Calculated properties

Compound, Symmetry, System, experimental value, Theory, Remark, Result
Ti₅Mo, P1̄, -, -, EAM (force field), -, lowest optical phonon at the zone centre (negative if imaginary) 56.50 cm⁻¹
In₄NAs₃, Pmm2, -, -, DFT (PBEsol), -, density of states within about 0.2 eV of the Fermi level 0.050 states/eV per atom
Ta₃Co₂In₃, P6̄2m, -, -, HSE06 hybrid DFT, -, computed band gap 0.00 eV
ordered RbMgP₀.₅Sb₀.₅, P4mm, -, -, DFT (PBEsol), -, volume 29.5 Å³ per atom
Mg3ZnSTe3, R3m, -, -, MACE-MPA-0 (machine-learned potential), -, elastic constant C44 13.60 GPa; Poisson's ratio (Hill average) 0.336; longitudinal speed of sound in a polycrystal 4.185 km/s; transverse speed of sound in a polycrystal 2.079 km/s; elastic Debye temperature 222.5 K
NaSr₂AcTe₂Se₂, P2/m, uniaxial [010] strain of +3%, -, r2SCAN meta-GGA, -, "energy relative to the unstrained cell 5.567 meV/atom; uniaxial stress, positive in tension 1.750 GPa"
Zn5S2Te3, Imm2, -, -, HSE06 hybrid DFT, -, computed band gap 1.73 eV
zinc-blende ZnTe, -, -, volume = 28.08 Å³/atom (diffraction), SCAN, -, volume 28.2 Å³ per atom
A-type Y2O3, P-3m1, -, Y2O3 (Ia-3): volume = 14.81 Å³/atom (diffraction), BEEF-vdW, -, volume 13.9 Å³ per atom
BaSrCuO₂Se, I4/mmm, -, -, OFR2, -, density of states within about 0.4 eV of the Fermi level 0.331 states/eV per atom; energy of mixing from Ba2CuO2Se and Sr2CuO2Se in the P4/mmm structure 13.41 meV/atom
CsAgS, P4/nmm, -, -, MACE-MPA-0 (machine-learned potential), -, elastic constant C44 10.24 GPa; Poisson's ratio (Hill average) 0.285; longitudinal speed of sound in a polycrystal 2.566 km/s; transverse speed of sound in a polycrystal 1.408 km/s; elastic Debye temperature 151.2 K
hexagonal close-packed Ti, -, -, volume = 17.66 Å³/atom (diffraction), DFT-LDA, -, volume 16.2 Å³ per atom
GaAl₂N₃, I4/mmm, under 5 GPa pressure, -, HSE06 hybrid DFT, -, volume 8.4 Å³ per atom
Au₃InSb₂, I4/mmm, -, -, MN12-SX, -, computed band gap 0.00 eV
Mg₂Cu₃S₄Te, R3m, uniaxial [0001] strain of -1.5%, -, DFT (PBEsol), without LO-TO splitting, highest zone-center phonon frequency 409 cm⁻¹
Au₄Si, I4̄2m, uniaxial [110] strain of -3%, -, optB88-vdW, -, volume 18.4 Å³ per atom
ordered Sn₀.₄Ge₀.₆Se₀.₄S₀.₆, Cm, -, -, DFT-LDA, -, volume 21.9 Å³ per atom
V₅Cr, Cmmm, -, -, r2SCAN meta-GGA, -, volume 12.9 Å³ per atom
Pb₃MgSnTe₅, R3m, -, -, r2SCAN meta-GGA, -, hole mass (harmonic mean over directions) 0.131 m_e; shear modulus (Hill average) 24.31 GPa; Young's modulus (Hill average) 61.58 GPa; elastic constant C11 72.35 GPa; elastic constant C12 26.41 GPa
ordered Ta₀.₅Nb₀.₅P, Pmm2, biaxially strained by +1.5% in the (010) plane, -, HSE12s, -, "density of states within about 0.2 eV of the Fermi level 0.086 states/eV per atom; energy relative to the unstrained cell 7.609 meV/atom; mean in-plane stress, positive in tension 5.213 GPa"
Y2In2S, R-3m, -, -, DFT (PBEsol), without LO-TO splitting, highest zone-center phonon frequency 328 cm⁻¹
HfTi₂N₂, Immm, -, -, DFT (PBEsol), -, lowest optical phonon at the zone centre (negative if imaginary) 158.7 cm⁻¹
CaMg₂WO₆, R3, -, -, vdW-DF2, -, formation energy -3.03 eV per atom
Sc₂ZrPd₂Pt, Immm, -, -, HSE06 hybrid DFT, -, computed band gap 0.00 eV
In₃AuO₆, P1̄, -, -, RPA@r²SCAN, -, formation energy -1.39 eV per atom
CuPtAl2, Cmmm, -, -, HSE06 hybrid DFT, -, volume 13.8 Å³ per atom
ordered CuIn₀.₅Ga₀.₅S₂, I4̄, applied [001]–[110] shear of +5.4%, -, HISS, -, lowest optical phonon at the zone centre (negative if imaginary) 78.23 cm⁻¹
TiAl₆, C2/m, -, -, BEEF-vdW, -, volume 16.4 Å³ per atom
LiTaO₂, P6₃/mmc, -, -, WC, -, hole mass (harmonic mean over directions) 0.662 m_e
wurtzite ZnO, -, -, band gap = 3.35 eV (300 K), HISS, -, computed smallest direct gap 3.475 eV
HfPt₃S₈, P3̄m1, biaxially strained by -3% in the (0001) plane, -, r²SCAN+D3(BJ), without LO-TO splitting, highest zone-center phonon frequency 360 cm⁻¹
TiRuPtCu, Pmmm, -, -, MACE-MPA-0 (machine-learned potential), -, shear modulus (Hill average) 87.48 GPa; Young's modulus (Hill average) 231.4 GPa; Poisson's ratio (Hill average) 0.323; longitudinal speed of sound in a polycrystal 5.265 km/s; transverse speed of sound in a polycrystal 2.695 km/s; elastic Debye temperature 372.5 K